{"compound": "triclinic V2Se3", "space_group": "P1", "method": "r²SCAN", "electron density of states mass [m_e]": 3.1, "effective density of conduction states at 300 K [per cm³]": 1.3e+20, "distance to the next conduction band of its spin [eV]": 0.06, "distance to the conduction bottom of the other spin [eV]": 0.53, "hole mass [m_e]": 4.7, "hole density of states mass [m_e]": 4.2}
{"compound": "tetragonal Nb4GaSi", "space_group": "P4/mcc", "method": "r²SCAN", "mean Bader basin volume (Nb) [Å³]": 16.6, "mean Bader basin volume (Ga) [Å³]": 16.9, "mean Bader basin volume (Si) [Å³]": 16.5}
{"compound": "tetragonal Ba2CuOsO6", "space_group": "I4/mmm", "method": "r²SCAN+U", "volume [Å³ per atom]": 13.3}
{"compound": "orthorhombic Si2(CN2)N2", "space_group": "Aea2", "method": "HSE", "calculated least direct gap [eV]": 5.82, "calculated band gap with spin-orbit coupling [eV]": 5.76}
{"compound": "monoclinic Sb3O4F", "space_group": "Cc", "method": "r²SCAN with spin–orbit coupling", "valence spin splitting [meV]": 0.00, "conduction spin splitting [meV]": 84, "conduction spin splitting coefficient α [eV Å]": 0.60}
{"compound": "TlCu5V3O13", "space_group": "P-1", "method": "r²SCAN+U", "volume [Å³ per atom]": 12.2, "lab value": "volume 12.24 Å³/atom (diffraction)"}
{"compound": "orthorhombic ScGa2", "space_group": "Cmmm", "method": "r²SCAN", "elastic constant (C44) [GPa]": 71.1, "elastic constant (C55) [GPa]": 65.1, "elastic constant (C66) [GPa]": 62.0}
{"compound": "Zn3(VO)2(PO4)4", "space_group": "Fmm2", "method": "r²SCAN", "gap slope with pressure [meV/GPa]": -2.7, "calculated gap slope with log volume [eV]": 0.13, "calculated least direct gap slope with log volume [eV]": 0.04, "hydrostatic bulk modulus [GPa]": 48.5}
{"compound": "triclinic SrFeN2", "space_group": "P-1", "method": "r²SCAN", "nearest neighbours (Fe–N) [Å]": 1.74, "nearest neighbours (Sr–N) [Å]": 2.51}
{"compound": "monoclinic SnIrS", "space_group": "P21/c", "method": "r²SCAN", "electrons per atom (filled shells, S 3p)": 4.5, "band centre from the valence band top (filled shells, S 3p) [eV]": -4.67}
{"compound": "Lu2Ni21B6", "space_group": "Fm-3m", "method": "r²SCAN", "magnetisation [T]": 0.042, "spin polarisation at Fermi level [%]": -13}
{"compound": "trigonal SrMgPt2Ga2", "space_group": "P-3m1", "method": "r²SCAN", "states at the Fermi level per eV per atom of its element (Sr 4d)": 0.31, "states at the Fermi level per eV per atom of its element (Pt 5d)": 0.23, "states at the Fermi level per eV per atom of its element (Ga 4s)": 0.061, "states at the Fermi level per eV per atom of its element (Ga 4p)": 0.56}
{"compound": "tetragonal Fe5AlSi4", "space_group": "P4/mmm", "method": "r²SCAN", "interband ε2 (0.5 eV)": 12, "interband ε2 (0.75 eV)": 6.0, "interband ε2 (1 eV)": 5.5, "interband ε2 (1.25 eV)": 8.7, "interband ε2 (1.5 eV)": 13, "interband ε2 (2 eV)": 16}
{"compound": "monoclinic CsCeS2Cl", "space_group": "P21/m", "method": "r²SCAN+rVV10", "nearest neighbours (Ce–S) [Å]": 2.66, "nearest neighbours (Ce–Cl) [Å]": 2.67, "nearest neighbours (Cs–Cl) [Å]": 3.40}
{"compound": "MoCr2Rh5", "space_group": "I4/mmm", "method": "r²SCAN", "remark": "metallic, and in good metals electrons carry most of the heat", "bulk over shear modulus": 1.87, "longitudinal sound speed [km/s]": 6.12, "transverse sound speed [km/s]": 3.42, "mean sound speed [km/s]": 3.81, "Debye temperature [K]": 473, "minimum lattice thermal conductivity [W/(m K)]": 1.3}
{"compound": "triclinic C26H24CoN2O12", "space_group": "P-1", "method": "r²SCAN+rVV10", "electrons per atom (filled shells, C 2p)": 2.5, "band centre from the valence band top (filled shells, C 2p) [eV]": -5.85, "electrons per atom (filled shells, O 2p)": 4.8, "band centre from the valence band top (filled shells, O 2p) [eV]": -5.04}